ordered Ga0.5Al0.5As0.5Sb0.5 in Pmm2, orthorhombic (biaxial ε∥ = -1.5%, (001) plane) was studied in r²SCAN, where its longest Ga–neighbour distance in the first coordination sphere equals 2.607 Å and its strain perpendicular to the (001) plane equals 1.325 %.

Within HISS, AlCoRhNi intermetallic in Pmmm, orthorhombic (remark: doubtful: the cell and its end members may not have kept one structure) is found to have a formation energy referenced to the P4/mmm phases of AlCo2Ni and AlRh2Ni of -202.9 meV/atom.

Within SevenNet-l3i5 (machine-learned potential), Zr3In3Al2 intermetallic in P-62m, hexagonal (remark: doubtful: it relaxed to a cell whose proportions differ from the given one's by over 8%) is found to have a minimum optical phonon frequency ω_min at the Γ point (imaginary modes negative) of 87.73 cm-1.

ordered Sn2Te2Se0.5S0.5 in P2/m, monoclinic was studied in LDA (remark: doubtful), where its density of states N(E) averaged over approximately EF ± 0.2 eV equals 0.430 states/eV per atom.

Within r²SCAN, KBiO2 in C2/c is found to have an a-axis lattice constant of 7.854 Å, a b lattice parameter of 7.959 Å, a unit cell dimension c of 5.967 Å, a volumetric mass density of 6.086 g/cm^3, an average nearest-neighbor distance ⟨dNN⟩ of 2.241 Å and an angle β between the conventional lattice vectors a and c of 125.0 degrees. Experiment gives KBiO2 (C2/c) a = 7.831, b = 7.909, c = 5.969 Å (single crystal, single-crystal diffraction, on the paper's own axes).

Within r²SCAN, SrHfIr2Al intermetallic in I-4m2, tetragonal is found to have an electron-phonon resistivity at 300 K of 24.8 μΩ-cm.

HfPt7 intermetallic in Fm-3m, cubic was studied in GGA-PBEsol, where its formation energy per atom equals -0.52 eV per atom.

AgIr2Cu intermetallic in P4/mmm, tetragonal was studied in rev-vdW-DF2, where its density of states N(E) averaged over approximately EF ± 0.2 eV equals 1.565 states/eV per atom and its mean carrier speed at the Fermi energy equals 3.063 10⁵ m/s.

Within GGA-PBEsol, CrRu5 intermetallic in Cmmm, orthorhombic is found to have a formation energy per atom of 0.12 eV per atom.

Si2CGe in I-42d (-0.75% biaxial strain in the (001) plane) was studied in HSE, where its calculated direct band gap equals 1.253 eV.

Within GGA-PBEsol, ordered Ta0.5Nb0.5As0.25P0.75 in Pmm2, orthorhombic is found to have a density of states N(E) averaged over approximately EF ± 0.2 eV of 0.110 states/eV per atom, a polycrystalline shear modulus in the Voigt-Reuss-Hill approximation of 115.5 GPa, a Young's modulus (Voigt–Reuss–Hill average) of 291.6 GPa, a Hill-averaged Poisson ratio of 0.262, an aggregate compressional wave velocity VP of 6.190 km/s and a vt (polycrystal) of 3.515 km/s.

NbRh2Al3 intermetallic in P4/mmm, tetragonal (biaxial ε∥ = -1%, (001) plane) was studied in GGA-PBEsol, where its density of states N(E) averaged over approximately EF ± 0.2 eV equals 0.379 states/eV per atom, its energy relative to the unstrained structure equals 2.554 meV/atom and its average of the two in-plane principal stresses (tension taken as positive) equals -3.012 GPa.

CaYNi2 in P4/mmm was studied in GGA-PBEsol, where its cell volume per atom equals 19.0 A^3/atom.

Within LDA, FeCoS2 in P-4m2 is found to have a density of states N(E) averaged over approximately EF ± 0.2 eV of 0.411 states/eV per atom and a mean carrier speed at the Fermi energy of 3.887 10⁵ m/s.

Within HSEsol+SOC, LaYMo2N6 in Amm2 is found to have a calculated Eg of 1.62 eV.

Within r2SCAN+D3(BJ), FeTaTe3 (iron tantalum telluride) in P21/m, monoclinic is found to have a formation energy per atom of -0.29 eV per atom.

Pb3 Se1 Sn2 Te4 in R-3m, rhombohedral (biaxial ε∥ = +1.6%, (11-20) plane) was studied in r²SCAN, where its calculated Eg equals 0.47 eV.

Within r²SCAN, Mg2Pd2Al intermetallic in C2/m, monoclinic is found to have a cell volume per atom of 17.3 A^3/atom.

Ca1 Ge1 Te2 in R-3m, rhombohedral (pressurized to 1 GPa) was studied in mTASK, where its calculated Eg equals 2.02 eV.

Within HISS+SOC, MgCdZnO3 (magnesium cadmium zinc oxide) in Imm2, orthorhombic is found to have a calculated direct band gap of 3.108 eV.

Within MACE-MPA-0 (machine-learned potential), TaAl2 intermetallic in Pmmn, orthorhombic is found to have a cell volume per atom of 16.5 A^3/atom.

Within HSE, ordered W0.5Mo0.5Si in Imm2, orthorhombic (at the lattice parameters of WTiSi2) is found to have a calculated Eg of 0.00 eV.

Within HSE, Se1 Te3 W1 Zr1 in P3m1, trigonal is found to have a calculated Eg of 0.00 eV.

RuSn2 intermetallic in I4/mcm, tetragonal (biaxial ε∥ = +2%, (110) plane) was studied in WC, where its density of states N(E) averaged over approximately EF ± 0.2 eV equals 0.650 states/eV per atom.

Within CHGNet 0.3.0 (machine-learned potential), PbSnTe2 (lead tin telluride) in R3m, rhombohedral (+2.4% strain along [1-100], no Poisson relaxation) (remark: without LO-TO splitting) is found to have a highest optical phonon frequency at Γ of 101 cm-1. In experiments on unstrained Pb0.5Sn0.5Te (alloy, cubic rocksalt, Fm-3m), the highest zone-centre phonon is 29.04 cm⁻¹ (5 K, inelastic neutron scattering).

ordered In0.5Ga0.5N in P-4m2, tetragonal was studied in LDA+SOC, where its calculated Eg equals 0.34 eV. Experiment gives In0.5Ga0.5N (alloy, wurtzite, P63mc) a band gap of 1.75 eV (film, 295 K, optical absorption).

Z-phase TaCrN was studied in r2SCAN-L, where its formation energy per atom equals -0.83 eV per atom.

KLi2Bi in Pmmn was studied in GGA-PBEsol, where its B0 equals 16 GPa.

Within WC, CsAgTe (cesium silver telluride) in P63/mmc, hexagonal (remark: without LO-TO splitting) is found to have a highest optical phonon frequency at Γ of 140 cm-1.

Within r²SCAN, InGa2N3 (indium gallium nitride) in I-4m2, tetragonal is found to have a calculated Eg of 1.02 eV.

Within HSE, CuAl intermetallic in Pm-3m, cubic (biaxial ε∥ = +1.6%, (001) plane) (remark: doubtful) is found to have an energy relative to the unstrained structure of 1.125 meV/atom.

η-Mn3N2 (biaxial ε∥ = +1.5%, (001) plane) was studied in AM05, where its calculated Eg equals 0.00 eV.